* In2ScGaN4 (P3m1), 2 + 2 superlattice: MACE-MPA-0+D3(BJ) (machine-learned potential) atomic volume 14.2 Å3/atom
* ordered PtGe0.25Si0.75 (Pm): MACE-MPA-0 (machine-learned potential) atomic volume 15.6 Å3/atom
* WS2 (P63/mmc): PBE+D3(BJ) atomic volume 17.4 Å3/atom; vs experiment: volume 17.68 Å³/atom (diffraction)
* Ge2SiCAs4O2 (P1), 2 + 2 superlattice: MACE-MPA-0 (machine-learned potential) atomic volume 19.9 Å3/atom
* Ru2NiPtGeSi3 (Pm), 1 + 1 superlattice: MACE-MPA-0 (machine-learned potential) atomic volume 14.1 Å3/atom
* PbMgSe2 (P63mc): MS2 atomic volume 31.8 Å3/atom
* Au2Pd3 (Immm): DFT (PBEsol) atomic volume 15.4 Å3/atom
* NbMoSe4 (Cm): optB88-vdW atomic volume 22.1 Å3/atom